Calculated properties

r2SCAN with spin-orbit coupling, self-consistent run on FeCr3TiTe6 (space group R3) finished: self-consistent r2SCAN magnetocrystalline anisotropy constant K = 0.45 MJ/m³, E_MCA per magnetic atom (self-consistent r2SCAN+SOC) = 0.149 meV
DFT (r2SCAN) run on MnAlN₂ (space group I4̄2d, No. 122) finished: G-modulus = 78 GPa, elastic modulus (E) = 205 GPa
DFT (r2SCAN) run on MoFe₂ (space group Fd3̄m, No. 227) finished: atomic volume = 13.0 Å^3/atom
r2SCAN+rVV10 run on ZnFeSe₂ (space group P1̄, No. 2) finished: formation energy per atom = -0.51 eV atom⁻¹
DFT (r2SCAN) run on ScFeAsTe (space group P3m1, No. 156) finished: energy gain of noncollinear order over the lowest collinear state = 0.0 meV per magnetic atom, energy gain of noncollinear order at fixed geometry = 0.0 meV per magnetic atom, energy lowering from the most stable planar or collinear to a non-coplanar spin structure = 0.0 meV per magnetic atom, energy lowering from the trial's own spin structure to the most stable one found, whether collinear or non-collinear = 0.0 meV per magnetic atom, net magnetization per magnetic atom after relaxation of the spin directions = 0.00 μB, magnetisation μ₀M with spins free to rotate = 0.00 T
DFT (r2SCAN) run on Li₃C₂I (space group Cm, No. 8) finished: density = 2.48 g cm⁻³, cohesive energy Ec = 3.99 eV atom⁻¹
r2SCAN+rVV10 run on Pb₃S (space group P4/nmm, No. 129) finished: formation energy per atom = -0.31 eV atom⁻¹
DFT (r2SCAN) run on MnScInAlO₆ (space group P3m1, No. 156) finished: formation energy per atom = -2.75 eV atom⁻¹
DFT (r2SCAN) run on yttrium oxide (space group I4̄2d, No. 122) finished: atomic volume = 15.2 Å^3/atom [lab value: Y2O3 (Ia-3): volume 14.89 Å³/atom (diffraction)]
DFT (r2SCAN) run on GeRuO₄ (space group P4̄2₁m, No. 113) finished: highest magnetic moment on any atom = 0.93 μB, spontaneous magnetization = 0.00 T, absolute spin polarisation at the Fermi level = 0.00 %
r2SCAN+U run on magnesium oxide (space group Pm3̄n, No. 223), no spin finished: density = 2.32 g cm⁻³ [lab value: MgO (periclase, Fm-3m): density 3.6 g/cm³ (specific gravity)]
DFT (r2SCAN) run on holmium orthovanadate (space group I4₁/amd, No. 141) (remark: 4f moments left out) finished: net magnetic moment μ = 0.00 μ_B/atom
DFT (r2SCAN) run on Cu₂GeO₅ (space group P2₁/m, No. 11) finished: density = 4.80 g cm⁻³, energy relative to the most stable decomposition products = 146 meV/atom, cohesive energy Ec = 4.16 eV atom⁻¹, N(EF) = 0.19 per eV per atom
DFT (r2SCAN) run on Y₂Ge₃N₄ (space group P3̄m1, No. 164) finished: calculated direct band gap = 0.29 eV
DFT (r2SCAN) run on Co₆Ni₆H₅ (space group P3̄m1, No. 164) finished: density = 8.59 g cm⁻³, energy relative to the most stable decomposition products = 34 meV/atom, cohesive energy Ec = 3.98 eV atom⁻¹, N(EF) = 0.47 per eV per atom
DFT (r2SCAN) run on MgNiFeRuO6 (space group R3) finished: highest magnetic moment on any atom = 3.64 μB, spontaneous magnetization = 0.00 T, energy of the lowest non-ferromagnetic order relative to the ferromagnetic state = -182 meV per magnetic atom